First-principles data

crystal; symmetry; case; functional; remark; result; measured
ZrMoC₂; P6₃/mmc; -; DFT-LDA; -; N(E) within ~0.2 eV of EF 0.038 states/eV per atom; -
Sn₂CSi; R3m; -; HSE06 hybrid DFT; doubtful; N(E) within ~0.2 eV of EF 0.267 states/eV per atom; -
Mg2GeSi; Amm2; -; r2SCAN meta-GGA; -; "N(E) within ~0.2 eV of EF 0.311 states/eV per atom; polarization-averaged intraband plasma energy 5.614 eV; direction-averaged ρλ 14.20 10⁻¹⁶ Ω m²"; -
Ca₆Al₂O; C2/m; -; HSE06 hybrid DFT; -; N(E) within ~0.2 eV of EF 0.637 states/eV per atom; -
manganese diantimonide; I4/mcm; -; LDA (VWN); -; "N(E) within ~0.2 eV of EF 0.566 states/eV per atom; highest spin moment of any atom 3.190 μB"; MnSb2 (Pnnm): ordered moment 2.7 μB (for Mn, 4 K, powder neutron diffraction)
SnGeSe₄; Cmmm; -; r²SCAN+rVV10; -; N(E) within ~0.2 eV of EF 0.274 states/eV per atom; -
MoCo₂Au₂; P3̄m1; -; LDA (VWN); -; "N(E) within ~0.2 eV of EF 1.141 states/eV per atom; spin polarisation near the Fermi level -31.33 %; highest spin moment of any atom 1.162 μB"; -
Zr2NbTiSi4; Pm; -; DFT-LDA; -; N(E) within ~0.2 eV of EF 0.450 states/eV per atom; -
Sr₂TiNbO₆; I4/m; +1% uniaxial strain along [110]; AM05; -; N(E) within ~0.2 eV of EF 0.211 states/eV per atom; -
MgGa₂Ge₂; I4/mmm; -; r²SCAN+SOC; -; N(E) within ~0.2 eV of EF 0.319 states/eV per atom; -
Sr₂Fe₂OS₂Cl₂; I4/mmm; -2% uniaxial strain along [001]; r²SCAN+rVV10; -; "N(E) within ~0.2 eV of EF 0.350 states/eV per atom; spin polarisation near the Fermi level -96.88 %; highest spin moment of any atom 3.571 μB"; -
InSb3SeTe5; R3m; -; rVV10; -; N(E) within ~0.2 eV of EF 0.047 states/eV per atom; -
Hf₄W; I4/m; -; vdW-DF3-opt1; -; N(E) within ~0.2 eV of EF 1.213 states/eV per atom; -
BaMg₂AgAl; I4mm; -; vdW-DF; doubtful: it relaxed to a cell whose proportions differ from the given one's by over 8%; N(E) within ~0.2 eV of EF 0.865 states/eV per atom; -
Mg4RhNi; P4/mmm; -; r²SCAN+SOC; doubtful; N(E) within ~0.2 eV of EF 0.376 states/eV per atom; -
Ta₂VC; P6₃/mmc; -; GGA-PBEsol; -; N(E) within ~0.2 eV of EF 1.056 states/eV per atom; -